Mn2Cu3Al intermetallic (space group #99) was studied in PET-OMat-S (machine-learned potential), where its average volume per atom equals 12.8 Å³/atom.
Within r²SCAN, Mn5FeC2 (manganese iron carbide) (space group #31) is found to have an average volume per atom of 8.9 Å³/atom.
Within rigid-ion Morse (force field), BaCu2O2 (barium copper oxide) (space group #141) (+2% strain applied along the [001] axis) (remark: doubtful: it relaxed to a cell whose proportions differ from the given one's by over 8%) is found to have an average volume per atom of 16.1 Å³/atom. In the lab, unstrained BaCu2O2 (I41/amd) shows a volume of 16.48 Å³/atom (diffraction).
Within vdW-DF, W2ZnC (tungsten zinc carbide) (space group #166) is found to have an average volume per atom of 13.6 Å³/atom.